Computed values

## triclinic AlPOS3 (P1)
GGA-PBEsol results
volume per atom: 20.5 A^3/atom

## LaAu2GeSi (I4mm)
HSE results
volume per atom: 20.1 A^3/atom

## tetragonal lead cadmium tin antimonide PbCdSn$_2$Sb$_4$ (I$\bar{4}$)
HSE results
volume per atom: 37.9 A^3/atom

## orthorhombic Mo$_2$Al intermetallic (Cmcm)
SCAN+rVV10 results
volume per atom: 15.3 A^3/atom

## tetragonal zirconium platinum hydride Zr$_2$PtH$_2$ (I4/mmm)
LDA results
volume per atom: 12.4 A^3/atom

## cubic calcium gold silicide Ca$_2$AuSi (Fm$\bar{3}$m)
PET-OMAD-S (machine-learned potential) results
volume per atom: 22.4 A^3/atom

## rhombohedral lithium silver tantalum oxide LiAgTa$_2$O$_6$ (R3)
HSE results
volume per atom: 11.6 A^3/atom

## MnCdCl2 (C2/m)
r²SCAN results
volume per atom: 27.3 A^3/atom

## monoclinic indium silicide In$_5$Si (P2/m)
r²SCAN results
volume per atom: 24.8 A^3/atom

## Au2Cu3 (I4/mmm), at 3 GPa
PET-OMat-S (machine-learned potential) results
volume per atom: 14.0 A^3/atom

## hexagonal YHBrI (P6$_3$mc), uniaxial strain ∥ [0001]: -1%
PET-OMAD-S+D3(BJ) (machine-learned potential) results
volume per atom: 22.0 A^3/atom

## K2InBiI5Br (P1)
GGA-PBEsol results
volume per atom: 43.9 A^3/atom

## YBiCu2O4 (P-3m1), 1 + 1 superlattice
WC results
volume per atom: 16.1 A^3/atom

## tetragonal potassium sodium vanadium oxide KNa$_2$VO$_4$ (I$\bar{4}$2m)
vdW-DF3-opt2 results
volume per atom: 15.0 A^3/atom

## orthorhombic Al$_2$InB$_2$As$_5$ (Imm2)
TM results
volume per atom: 19.3 A^3/atom

## tetragonal ordered In$_2$As$_{0.5}$P$_{0.5}$Bi (I$\bar{4}$)
MS0 results
volume per atom: 32.1 A^3/atom

## trigonal potassium iridium sulfide KIrS$_2$ (P$\bar{3}$m1)
r²SCAN results
volume per atom: 20.3 A^3/atom

## ω-iron
r²SCAN results
volume per atom: 12.3 A^3/atom
experimental value: Fe (Im-3m): volume 11.64 Å³/atom (10 K, diffraction)

## trigonal Ta$_2$CN (P3m1)
MS1 results
volume per atom: 13.4 A^3/atom

## monoclinic PbBa$_2$GeO$_6$ (P2$_1$)
GGA-PBEsol results
volume per atom: 18.0 A^3/atom

## trigonal ordered In$_{0.25}$Al$_{0.75}$N (P3m1), at 8 GPa
PET-OMAD-S (machine-learned potential) results
volume per atom: 11.2 A^3/atom

## cubic HfFeIrIn intermetallic (F$\bar{4}$3m), (110) plane strained biaxially by -2.4%
OFR2 results
volume per atom: 15.2 A^3/atom

## tetragonal Sc$_2$Zr$_2$Ag intermetallic (I4/mmm)
SevenNet-0 (machine-learned potential) results
volume per atom: 22.6 A^3/atom

## wolframite-type ScNbO4 (P2/c)
SevenNet-l3i5 (machine-learned potential) results
volume per atom: 12.1 A^3/atom

## tetragonal yttrium palladium silicide YPd$_6$Si (P4/mmm)
AM05 results
volume per atom: 15.3 A^3/atom

## HfCoNiSi3 (R3m), -1% biaxial strain in the (0001) plane
LDA results
volume per atom: 13.9 A^3/atom

## tetragonal VZnAl$_2$ intermetallic (I$\bar{4}$m2)
HISS results
volume per atom: 14.1 A^3/atom

## TaNbAl (I4mm)
r²SCAN+SOC results
volume per atom: 17.4 A^3/atom

## orthorhombic Zn$_3$SSe$_2$ (Imm2)
Stillinger-Weber (force field) results
volume per atom: 21.9 A^3/atom

## nickel orthosilicate spinel
GGA-PBEsol results
volume per atom: 9.2 A^3/atom
experimental value: volume 9.30 Å³/atom (293 K, diffraction)

## monoclinic ordered K$_{0.5}$Rb$_{0.5}$TlO (Cm), (010) plane strained biaxially by -0.8%
PBEsol+D3 results
volume per atom: 23.4 A^3/atom

## monoclinic barium tin sulfide BaSnS$_2$ (Pm)
GGA-PBEsol results
volume per atom: 27.0 A^3/atom
experimental value: BaSnS2 (P21/c): volume 28.57 Å³/atom (diffraction)